Simulation summary

We ran DFT (r2SCAN) on Sn₂Ni₂CuAg₃ (space group #6) (-1% [001] uniaxial strain) and found that its energy relative to the unstrained cell is 0.575 meV/atom and its uniaxial stress, positive in tension is -0.973 GPa.

We ran DFT-PBE on AlB₂N₃ (space group #36) (at 12 gigapascals) (remark: doubtful) and found that its hole mass (harmonic mean over directions) is 1.177 m_e.

We ran DFT-PBEsol on rocksalt MgO (+2% [111] uniaxial strain) and found that its static permittivity is 10.5. Experiment gives unstrained MgO (cubic, Fm-3m) a static permittivity of 9.65 (298 K).

When HfAl₂MgO₆ (space group #123) is calculated with DFT-PBEsol (remark: doubtful), the hole mass (harmonic mean over directions) is 0.914 m_e.

When LuNaS₂ (space group #166) (+1.5% [11̄00] uniaxial strain) is calculated with DFT-PBEsol, the energy relative to the unstrained cell is 1.427 meV/atom and the uniaxial stress, positive in tension is 1.523 GPa.

When w-BN (space group P63mc) (-0.8% uniaxial strain along [11-20]) is calculated with DFT-PBE, the volume is 5.9 Å³/atom. Experimentally, unstrained BN (F-43m) has a volume of 5.91 Å³/atom (diffraction).

When Ga₅InN₅Sb (space group #156) is calculated with GFN1-xTB (tight binding), the volume is 15.0 Å³/atom.

When Nb₂CaBaO₆ (space group #123) is calculated with DFT-PBE (remark: doubtful: it includes the strain energy of another functional's geometry), the energy of formation is -2.98 eV/atom.

We ran SevenNet-0 (machine-learned potential) on hexagonal Cu₅Gd and found that its volume is 15.1 Å³/atom. When it is measured, the volume is 14.96 Å³/atom (diffraction).

When GaIn₃Cu₄O₈ (space group #10) (at 3 gigapascals) is calculated with DFT-PBEsol (remark: doubtful), the hole mass (harmonic mean over directions) is 2.712 m_e.

We ran DFT (r2SCAN) on TiO₂ (space group #152) and found that its theoretical smallest direct gap is 4.010 eV. In experiments on TiO2 (anatase, I41/amd), the smallest direct gap is 3.5 eV.

When NbTa₂N₃ (space group #38) is calculated with optB86b-vdW (remark: doubtful), the density of states within about 0.2 eV of the Fermi level is 0.051 states/eV per atom.